DFT results

According to PET-OMAD-S+D3(BJ) (machine-learned potential), Ge3Si3N8 (R-3m) has a lowest optical phonon at the zone centre (negative if imaginary) of 223.3 cm⁻¹.

In experiments on FeSO4 (orthorhombic, Cmcm), the ordered moment is 4.1 μB (for Fe, 4.2 K). At the LAK level, α-ferrous sulfate (ferromagnetic configuration) shows a largest spin moment on one atom of 3.697 μB.

According to PBEsol, Sn3TiS4Te4 (R3m) (-1.6% isotropic strain within the (0001) plane) has a lattice constant a of 7.694 Å, a lattice constant c of 19.04 Å, a density of 5.323 g/cm³, a mean distance to the nearest neighbour of 2.599 Å, a shortest distance from Sn to its first shell of neighbours of 2.569 Å and a longest distance from Sn to its first shell of neighbours of 2.621 Å.

According to HSE06@PBE, LuIn3O6 (Cm) has a calculated band gap of 3.03 eV.

At the SevenNet-l3i5 (machine-learned potential) level, Mo3Nb (Cmmm) shows a volume of 16.4 Å³ per atom.

Measurements on RuS2 (laurite, Pa-3) find a formation enthalpy of -47.7 kcal/mol. According to PBE, RuS2 (P-3m1) (remark: doubtful: it includes the strain energy of another functional's geometry) has an energy of formation of -0.18 eV per atom.

According to PBEsol, NiPt8Fe7 (Cmmm) (-3% isotropic strain within the (001) plane) has a calculated band gap of 0.00 eV.

At the MACE-MPA-0 (machine-learned potential) level, YLuPBi (R3m) shows a shear modulus (Hill average) of 32.47 GPa, a Young's modulus (Hill average) of 83.83 GPa, an elastic constant C11 of 101.9 GPa, an elastic constant C12 of 32.63 GPa, an elastic constant C13 of 61.08 GPa and an elastic constant C33 of 92.99 GPa.

According to PET-OMat-S (machine-learned potential), Zn2CdMgTe4 (Cm) (+1.5% isotropic strain within the (001) plane) has an energy relative to the unstrained cell of 2.564 meV/atom and a mean in-plane stress, positive in tension of 0.827 GPa.

According to PBEsol, Hf3CoRu2B3 (Amm2) has a volume of 12.3 Å³ per atom.

Experimentally, unstrained InGaP2 (alloy, F-43m) has a highest zone-centre phonon of 372 cm⁻¹ (infrared transmission). At the MACE-MPA-0 (machine-learned potential) level, InGaP2 (P3m1) (+1.6% biaxial strain in the (0001) plane) (remark: without LO-TO splitting) shows a top optical phonon of 333 cm⁻¹.

According to r²SCAN, a 2D sheet of GST124 has an ionization potential of 5.03 eV.